DFT results

| Crystal | Space group | observed | Functional | Remark | Formation energy per atom [eV atom⁻¹] |
|---|---|---|---|---|---|
| Al6P4SbAs | No. 21 | - | hybrid DFT (HSE06) | - | -0.61 |
| K3BiAs6Se12 | No. 147 | - | r2SCAN+rVV10 | doubtful: it includes the strain energy of another functional's geometry | -0.49 |
| sulvanite (Cu3VS4) | - | - | revTPSS | - | -0.50 |
| C6H9BrN2S2 | No. 15 | - | MACE-MPA-0+D3(BJ) (machine-learned potential) | - | -0.17 |
| In2Al4As5Sb | No. 156 | - | SOGGA | - | -0.19 |
| Na2H4InO4F | No. 129 | - | SCAN | doubtful: it includes the strain energy of another functional's geometry | -1.58 |
| gallium monoselenide | No. 225 | GaSe (P-6m2): formation enthalpy -159 kJ/mol (298 K) | DFT (LDA) | - | -0.41 |
| ordered PbHgS1.5Te0.5 | No. 38 | - | PET-MAD-S 1.6 (machine-learned potential) | - | -0.32 |